DFT results

[DFT (PBE)] cubic gallium(III) nitride: theoretical electronic band gap = 1.5 eV [expt.: band gap 3.24 eV (zincblende, 300 K, direct)]
[DFT (PBE)] yttrium monoaluminate [C2/m]: me* = 0.97 mₑ
[DFT (PBEsol)] barium manganese trioxide [R3m], biaxial ε∥ = +1.5%, (0001) plane (remark: doubtful): directional harmonic mean hole mass ⟨1/mh*⟩⁻¹ = 3.470 mₑ
[PET-OMat-S (machine-learned potential)] Pt6Ge2Si [P-6]: cell volume per atom = 16 A^3/atom
[r2SCAN meta-GGA] Ba3ZrSn2O9 [P4/mmm]: D_calc = 6.801 g/cc, average nearest-neighbor distance = 2.242 Å, unit-cell edge length a = 4.168 Å, cell length c = 12.43 Å, average Sn-site bond length (5 nearest neighbors) = 2.073 Å
[CHGNet 0.3.0 (machine-learned potential)] Si3Ge2Sn [P3m1], +0.5% uniaxial strain along [0001]: cell volume per atom = 24 A^3/atom
[HSE06+D3(BJ)] calcium dichloride [Fm-3m]: theoretical electronic band gap = 6.3 eV [expt.: CaCl2 (Pnnm): band gap 10.5 eV (single crystal, XPS and quantum yield)]
[PBE+D3(BJ)] gallium monosulfide [Fm-3m]: D_calc = 4.808 g/cc, average nearest-neighbor distance = 2.600 Å, unit-cell edge length a = 5.200 Å, min. NN distance for Ga = 2.600 Å [expt.: GaS (hexagonal (lamellar), P63/mmc): density 3.86 g/cm³]
[Stillinger-Weber (force field)] Zn2TeSe [P-4m2], -1% biaxial strain in the (100) plane: cell volume per atom = 25 A^3/atom
[DFT (PBE)] ordered FeSn0.5Si0.5 [P-6m2] (remark: doubtful: it includes the strain energy of another functional's geometry): formation energy from the elements = 0.0 eV atom⁻¹
[PET-OMat-S (machine-learned potential)] ordered Sn0.5Ge0.5Sb2Te4, free-standing 2D crystal, uniaxial strain εyy = -1.6%, y in-plane and ⊥ shortest lattice vector: strain-induced change in total energy = 0.898 meV atom⁻¹, in-plane uniaxial stress (+ tensile, − compressive) = -0.760 N/m
[HSE06@PBE] ZnPdO2 [Pmna]: theoretical electronic band gap = 2.7 eV
[r2SCAN meta-GGA] Na2LiBiO4 [P-6m2] (remark: doubtful): density of states within about 0.2 eV of the Fermi energy = 0.294 states/eV per atom
[DFT (PBE)] CoAg [P-6m2], in the CoCu lattice: average nearest-neighbor distance = 2.492 Å, average Ag-site bond length (12 nearest neighbors) = 2.532 Å
[DFT (PBE)] In3GaAl2Sb6 [Cm]: theoretical minimum direct band gap = 0.156 eV
[rVV10] ordered Cd0.5Mg0.5S [P-6m2]: theoretical electronic band gap = 0.7 eV
[DFT (PBE)] L12 FePd3: bulk modulus B0 = 169 GPa [expt.: bulk modulus 183 GPa (atomically ordered cubic (Cu3Au type), high-pressure powder neutron diffraction)]
[DFT (PBEsol)] Cu2SSe [P3m1], at 5 GPa: density of states within about 0.4 eV of the Fermi energy = 0.316 states/eV per atom
[PET-OMAD-S (machine-learned potential)] Cd3PBi [Cmme]: cell volume per atom = 26 A^3/atom
[PBE0@PBE] stannic oxide [P6_222]: theoretical minimum direct band gap = 4.271 eV [expt.: SnO2 (P42/mnm): band gap 3.6 eV (bulk)]
[PBE+U] MnGa4O7 [Cmcm]: cell volume per atom = 13 A^3/atom
[DFT-LDA] AgCu2Sn [Pm], -1.6% uniaxial deformation along [010]: maximum first-shell bond length around copper = 3.144 Å, average transverse strain = 0.732 %
[DFT-LDA] molybdenum(IV) sulfide, free-standing 2D crystal, both in-plane lattice constants changed by -2.4%: directional harmonic mean hole mass ⟨1/mh*⟩⁻¹ = 0.615 mₑ
[SevenNet-l3i5 (machine-learned potential)] SnSi2O6 [C2]: cell volume per atom = 15 A^3/atom
[PBE+D3(BJ)] W2MoReS8 [P3m1]: cell volume per atom = 17 A^3/atom
[DFT (PBE)] AlNbO4 [Pnc2]: cell volume per atom = 10 A^3/atom
[DFT (PBEsol)] Ca2GaTaN4 [P4mm]: D_calc = 5.753 g/cc, average nearest-neighbor distance = 2.024 Å, unit-cell edge length a = 3.796 Å, cell length c = 7.749 Å, mean first-shell distance ⟨R⟩ for the Ca site = 2.557 Å
[DFT (PBE)] Ca2AuN [Fm-3m], at 2.5 GPa (remark: doubtful: the gap is so narrow that the bands may be inverted): me* = 0.15 mₑ
[DFT (PBEsol)] Bi4AsO4I [C2/m], +1.5% uniaxial deformation along [100]: maximum first-shell bond length around oxygen = 2.398 Å, average transverse strain = -0.328 %
[DFT (PBEsol)] TiCl3, sheet: density of states within about 0.2 eV of the Fermi energy = 0.766 states/eV per atom, spin polarization near the Fermi level = 99.99 %, maximum atom-resolved spin moment = 0.827 μ_B
[DFT (PBE)] Ga2AlPAs2 [Imm2], biaxial ε∥ = -0.5%, (001) plane: unit-cell edge length a = 3.985 Å, b lattice parameter = 11.95 Å, cell length c = 5.683 Å, D_calc = 4.260 g/cc, average nearest-neighbor distance = 2.419 Å, shortest center-to-vertex distance in the P coordination polyhedron = 2.390 Å
[DFT (PBE)] ordered Hg0.5Zn0.5S [R3m], biaxial ε∥ = +2%, (0001) plane: unit-cell edge length a = 4.109 Å, cell length c = 19.71 Å, D_calc = 5.705 g/cc, average nearest-neighbor distance = 2.431 Å, shortest center-to-vertex distance in the Zn coordination polyhedron = 2.345 Å, maximum first-shell bond length around zinc = 2.463 Å